orthorhombic CuCo3 (space group Cmmm) / RPBE / magnetic moment: 1.29 μB/atom
briartite (Cu2FeGeS4), ε = +1.6% along [001], all other strain components zero / PBE (remark: not the ground state) / magnetic moment: 0.49 μB/atom
Cu2CdSnO4 (space group P4mm) / r2SCAN+rVV10 (remark: doubtful) / magnetic moment: 0.07 μB/atom
PdNi2 (space group C2/c), -0.8% biaxial strain in the (010) plane / PW91 / magnetic moment: 0.55 μB/atom
orthorhombic Fe2TaNbO8 (space group Imm2) / PBEsol (remark: not the ground state) / magnetic moment: 0.83 μB/atom
orthorhombic MnFePdNi9 (space group Amm2) / LDA / magnetic moment: 0.87 μB/atom
orthorhombic CaMgMnO4 (space group Fmm2) / PBE / magnetic moment: 0.00 μB/atom
IrRuCl6, 2D sheet, uniaxial strain εxx = +2%, x ∥ shortest lattice vector / HSE06 / magnetic moment: 0.12 μB/atom
SrRuO3 (space group I4/mcm), +1% biaxial strain in the (001) plane / PBEsol / magnetic moment: 0.31 μB/atom [measured: unstrained SrRuO3 (orthorhombic): saturation moment per atom 0.28 μB (low temperature)]
hexagonal LaVSe2Te2 (space group P-6m2) / LDA / magnetic moment: 0.34 μB/atom
trigonal CoPtCu (space group P3m1), under biaxial strain of +1.6% in the (0001) plane, other dimensions fixed / LDA / magnetic moment: 0.62 μB/atom
orthorhombic Mn2SeSO8 (space group Amm2) / PBEsol / magnetic moment: 0.83 μB/atom
tetragonal Pr2CuO4 (space group I4/mmm) / WC / magnetic moment: 0.50 μB/atom
tetragonal CaCr4Zn8 (space group I4/mmm) / PBE / magnetic moment: 0.00 μB/atom
VCl3, 2D sheet, biaxial in-plane strain ε = +4.5% / r2SCAN / magnetic moment: 0.50 μB/atom
Fe2C (space group Pnnm) / BLYP / magnetic moment: 1.00 μB/atom [measured: Fe2C (χ, C2/c): saturation moment per atom 1.17 μB]
monoclinic Mg2MnVF10 (space group P2_1/c) / PBE+U / magnetic moment: 0.00 μB/atom
Fe9CoPt2 (space group P2/m), +3.6% shear strain between [001] and [010] / PBEsol / magnetic moment: 2.22 μB/atom
VSeTe, 2D sheet / r2SCAN / magnetic moment: 0.33 μB/atom
CsCl-type CuZr, +1.5% (111) biaxial strain / revPBE / magnetic moment: 0.00 μB/atom
orthorhombic KNa2Mn2O4 (space group Cmcm) / PBE+U / magnetic moment: 0.78 μB/atom
Mn2Rh2SbPb3 (space group Pm) / r2SCAN / magnetic moment: 0.00 μB/atom
rhombohedral TiPSe3 (space group R-3) / PBE+D3(BJ) / magnetic moment: 0.19 μB/atom
Ti3V3GeSi2 (space group P-6) / PBEsol / magnetic moment: 0.16 μB/atom
trigonal Li2VF6 (space group P-3m1) / r2SCAN / magnetic moment: 0.11 μB/atom
Lu4Ni2C5 (space group Pmm2) / PBE / magnetic moment: 0.00 μB/atom
monoclinic CoPd2Ni3 (space group C2), -3% strain applied along the [001] axis / PBEsol / magnetic moment: 0.74 μB/atom
orthorhombic CoFe (space group Imma) / PBEsol / magnetic moment: 2.08 μB/atom [measured: CoFe (Pm-3m): net moment 2.42 μB/atom (at room temperature, by vibrating sample magnetometry, on an annealed powder)]
cubic CaRuO3 (space group Pm-3m) / LDA / magnetic moment: 0.16 μB/atom
cubic MnZn (space group Pm-3m), -1% (110) biaxial strain / PBE / magnetic moment: 1.38 μB/atom
tetragonal Ru4CoPtNi2 (space group P4/mmm) / WC / magnetic moment: 0.31 μB/atom
monoclinic Rb6Mn2O7 (space group P2_1/c) / PBE+U / magnetic moment: 0.00 μB/atom